Simulation summary

With r²SCAN, we obtain for Ge2ZnS2Te [P3m1] (remark: doubtful: it relaxed to a cell whose proportions differ from the given one's by over 8%) a lowest optical phonon at the zone centre (negative if imaginary) of 21.12 cm⁻¹.

Calculations on ordered WGe0.5Si1.5 [P4mm] with BEEF-vdW yield a volume of 14 Å³/atom.

Calculations on Ag2CdSSe3Sn [Cm] with LDA yield a volume of 26 Å³/atom.

Calculations on α-AgGaO2 [R-3m] (-1% uniaxial strain along [0001]) with GGA-PBEsol yield an energy relative to the unstrained cell of 1.555 meV/atom and a uniaxial stress, positive in tension of -4.036 GPa.

Calculations on Cs4KCuO2S [P4/mmm] with MACE-MPA-0+D3(BJ) (machine-learned potential) (remark: without LO-TO splitting) yield a highest zone-center phonon of 623 cm-1.

With r²SCAN, we obtain for Sc3Si2Zn4 [P-62m] a density of states within about 0.2 eV of the Fermi level of 0.343 states/eV per atom.

With PET-OMat-S (machine-learned potential), we obtain for AlBN2 [Pmc21] a mean lattice thermal conductivity at 300 K of 52.10 W/(m K) and a mean lattice thermal conductivity at 300 K with a single isotope of each element of 52.87 W/(m K).

Calculations on ZnIn2SnO6 [R3] (-2.4% uniaxial strain along [0001]) with MACE-MPA-0 (machine-learned potential) yield an energy relative to the unstrained cell of 3.525 meV/atom and a uniaxial stress, positive in tension of -3.746 GPa.

Calculations on CdAlSbSe [R3m] with GGA-PBEsol yield an electron effective mass of 0.07 m_e.

Calculations on Ag2F5OP [Imm2] (in the Ag2AsOF5 lattice) with GGA-PBEsol yield a theoretical smallest direct gap of 1.880 eV.

With HSE, we obtain for CoGa2Se4 [I-42m] (+1.5% biaxial strain parallel to (001)) a lattice constant a of 5.548 Å, a lattice constant c of 11.20 Å, a density of 4.952 g/cm³, a mean distance to the nearest neighbour of 2.444 Å, a shortest distance from Se to its first shell of neighbours of 2.442 Å and a longest distance from Se to its first shell of neighbours of 2.451 Å.

With LDA, we obtain for V2Pt3Zn [P4/mmm] (-1.5% uniaxial strain along [001]) a theoretical band gap of 0.0 eV.

With rev-vdW-DF2, we obtain for B2InP3 [P3m1] a density of states within about 0.2 eV of the Fermi level of 0.242 states/eV per atom.

Calculations on AgCNTe [Pnnm] with GGA-PBEsol yield a lowest optical phonon at the zone centre (negative if imaginary) of 12.85 cm⁻¹.

Calculations on CuPd4 [I4/mmm] with MACE-MPA-0 (machine-learned potential) yield a lowest optical phonon at the zone centre (negative if imaginary) of 81.75 cm⁻¹.

Calculations on Ba2CrO6Sb [Fm-3m] (+0.75% biaxial strain parallel to (111)) with GGA-PBEsol yield a magnetic moment of 0.3 μB/atom.

With PET-OMat-S (machine-learned potential), we obtain for Hg3MgSe4 [R3m] a formation energy of -0.5 eV/atom.

Calculations on hexagonal B2Mg (+1.5% [1-100]/[11-20] shear strain) with CHGNet 0.3.0 (machine-learned potential) yield a lowest optical phonon at the zone centre (negative if imaginary) of 214.7 cm⁻¹.

With PET-OMAD-S (machine-learned potential), we obtain for AgCuIn2Se4 [I-4] (+4.5% [001]/[100] shear strain) a lowest optical phonon at the zone centre (negative if imaginary) of 36.18 cm⁻¹.

With MACE-MPA-0 (machine-learned potential), we obtain for AgIn3La [I4mm] a lowest optical phonon at the zone centre (negative if imaginary) of 41.66 cm⁻¹.

With HSE, we obtain for Co7Rh [Fm-3m] a formation energy of -0.2 eV/atom.

Calculations on LiAgIn2Se3S [P1] with LAK (remark: doubtful: it includes the strain energy of another functional's geometry) yield an energy of mixing from LiAgIn2S4 and LiAgIn2Se4 in the I-4 structure of 2.853 meV/atom.

With r²SCAN, we obtain for Y2RuNiZn [Imm2] (remark: without LO-TO splitting) a highest zone-center phonon of 198 cm-1.

When Ba2LaNbO6 (C2/m) is measured, the volume is 15.61 Å³/atom (300 K, diffraction). With r²SCAN+D3(BJ)-ATM, we obtain for Ba2LaNbO6 [C2/m] a volume of 16 Å³/atom.

With MACE-MPA-0 (machine-learned potential), we obtain for CuIr2Mo [I4/mmm] a bulk modulus of 281 GPa.

As measured, CdO (rocksalt, Fm-3m) has a highest zone-centre phonon of 262 cm⁻¹ (infrared measurements). Calculations on CdO [P6_3mc] with r²SCAN (remark: without LO-TO splitting) yield a highest zone-center phonon of 469 cm-1.

Calculations on tetragonal zircon BiO4V [I4_1/amd] (uniaxial strain ∥ [001]: +4.5%) with GGA-PBEsol yield a theoretical smallest direct gap of 2.424 eV.

Calculations on HfCu3Se2S2 [Cmm2] with r²SCAN yield a volume of 22 Å³/atom.

In experiments on unstrained BP (zinc blende, F-43m), the highest zone-centre phonon is 794 cm⁻¹ (300 K, Raman scattering). Calculations on zinc-blende BP (+4.5% [110]/[001] shear strain) with r²SCAN (remark: without LO-TO splitting) yield a highest zone-center phonon of 845 cm-1.

With r²SCAN, we obtain for Cl6Cu3K2Rb [C2/m] (remark: doubtful) a hole mass (harmonic mean over directions) of 4.722 m_e.

Calculations on AsCl4FFr2O [I4mm] (uniaxially strained by -2.4% along [001], zero transverse strain) with HSEsol yield a theoretical band gap of 3.4 eV.

Calculations on ordered HfS1.25Te0.75 [Pm] (uniaxial strain ∥ [100]: +0.8%) with HISS+SOC (remark: doubtful) yield a theoretical band gap of 0.4 eV.